Calculated properties

ordered Ge0.125Si0.875 in Cm, -2.4% biaxial strain in the (001) plane
functional: HSE06 hybrid DFT
longest distance from Si to its first shell of neighbours: 2.383 Å
strain normal to the (001) plane: 1.506 %

Hf2Zr2O in P4/mmm
functional: GGA-PBEsol
volume: 17.9 Å³ per atom

YGaSe3 in R3m
functional: HLE16
hole mass (harmonic mean over directions): 0.694 m_e

NbIrPb in F-43m
functional: WC
remark: doubtful
hole mass (harmonic mean over directions): 0.709 m_e

Cd3BeS2Se2 in R3m
functional: r2SCAN+D3(BJ)-ATM
hole mass (harmonic mean over directions): 0.398 m_e

ordered Ga0.25Al0.75As0.25Sb0.75 in Amm2, at 4 GPa
functional: HSE06 hybrid DFT
longest distance from Sb to its first shell of neighbours: 2.620 Å
change in volume: -5.829 %

MgZnCd2Te4 in Cm, -3% biaxial strain in the (010) plane
functional: GGA-PBEsol
remark: without LO-TO splitting
top optical phonon: 268 cm⁻¹

N in C2/c, at 4 GPa
functional: rVV10
calculated smallest direct gap: 6.675 eV
observed: N2 (Pa-3): optical gap = 8.5 eV (film, 6 K, VUV absorption)

Ti4ZnSiC2 in P-6m2
functional: GGA-PBEsol
energy of formation: -0.75 eV per atom

L12 PtNi3, -1% biaxial strain in the (110) plane
functional: DFT-LDA
remark: doubtful
volume: 11.2 Å³ per atom

ZrSn2N4 in R3m
functional: r2SCAN meta-GGA
remark: doubtful: two programs disagree under PBEsol
energy of formation: -0.47 eV per atom

ordered Al0.4Ga0.6Sb0.4As0.6 in Cm
functional: PET-OMAD-S (machine-learned potential)
longitudinal speed of sound in a polycrystal: 4.590 km/s
transverse speed of sound in a polycrystal: 2.625 km/s
elastic Debye temperature: 297.0 K

AsTaO4 in I4_1/a
functional: HISS
calculated smallest direct gap: 4.111 eV

As2OS2 in P1
functional: PBEsol+D3(BJ)
remark: doubtful: it relaxed to a cell whose proportions differ from the given one's by over 8%
mean electron mass: 0.12 electron masses

ZnGa2 in Fm-3m
functional: RPA@r2SCAN
energy of formation: 0.07 eV per atom

ordered Cd0.75Hg0.25F2 in Pm
functional: PBEsol+D3(BJ)
volume: 12.1 Å³ per atom

Ba2CuAu in P6_3/mmc, +1.5% uniaxial strain along [1-100]
functional: CHGNet 0.3.0 (machine-learned potential)
lowest optical phonon at the zone centre (negative if imaginary): 11.29 cm⁻¹

ordered Mg0.2Zn0.8O in I4/mmm
functional: OFR2
calculated smallest direct gap: 2.526 eV
observed: Mg0.2Zn0.8O (alloy, Fm-3m): smallest direct gap = 4.73 eV (film, abstract says band gap)

Zr6In3C2As in Cm
functional: GGA-PBEsol
longitudinal speed of sound in a polycrystal: 5.311 km/s
transverse speed of sound in a polycrystal: 3.068 km/s
elastic Debye temperature: 378.2 K

KBeBr3 in Cmc21
functional: HSE06 hybrid DFT
energy of formation: -1.51 eV per atom

cubic zinc telluride
functional: r2SCAN meta-GGA
density: 5.609 g/cm³
mean distance to the nearest neighbour: 2.647 Å
lattice constant a: 6.114 Å
mean distance from Zn to its 4 nearest neighbours: 2.647 Å
observed: density = 5.64 g/cm³ (300 K), a = 6.07 Å (zinc blende)

CsCO3 in R-3c
functional: DFT-LDA
elastic constant C11: 28.09 GPa
elastic constant C12: 16.81 GPa
elastic constant C13: 17.22 GPa
elastic constant C33: 17.31 GPa
elastic constant C44: 2.00 GPa

manganese telluride in Cmc2_1, +1.6% uniaxial strain along [100]
functional: optB88-vdW+U
largest spin moment on one atom: 4.536 μB
energy relative to the unstrained cell: 0.752 meV/atom
uniaxial stress, positive in tension: 0.469 GPa
observed: unstrained MnTe (NiAs type, P63/mmc): ordered moment = 5 μB (for Mn)

MgLu2SiO6 in R-3
functional: rev-vdW-DF2
remark: doubtful: it includes the strain energy of another functional's geometry
energy of formation: -3.32 eV per atom

Ag2SbAlTe4 in I-4
functional: HSE06 hybrid DFT
volume: 34.1 Å³ per atom

WPd2 in Immm, on the lattice of NbPd2
functional: DFT-LDA
calculated band gap: 0.00 eV

CaTlO6Br in P312
functional: GGA-PBEsol
bulk modulus: 89 GPa

Ag2CdGeS4 in I-42m
functional: DFT-LDA
remark: doubtful: it includes the strain energy of another functional's geometry
energy of formation: -0.37 eV per atom

VFePtPd in I-4m2
functional: mBEEF
remark: doubtful
density of states within about 0.2 eV of the Fermi level: 0.642 states/eV per atom
mean Fermi velocity: 2.970 10⁵ m/s
spin polarisation near the Fermi level: -62.01 %
largest spin moment on one atom: 3.060 μB

HfAgGa in P-6m2, on the lattice of HfPdGa
functional: MS2
density of states within about 0.2 eV of the Fermi level: 0.545 states/eV per atom
mean Fermi velocity: 4.691 10⁵ m/s

Ti3Nb3W2Al4 in I4/mmm
functional: vdW-DF-C09
density of states within about 0.4 eV of the Fermi level: 0.776 states/eV per atom

ordered Cd0.25Zn0.75Te in P-43m, on the lattice of PbZn3Te4
functional: PET-OMat-S (machine-learned potential)
remark: without LO-TO splitting
top optical phonon: 146 cm⁻¹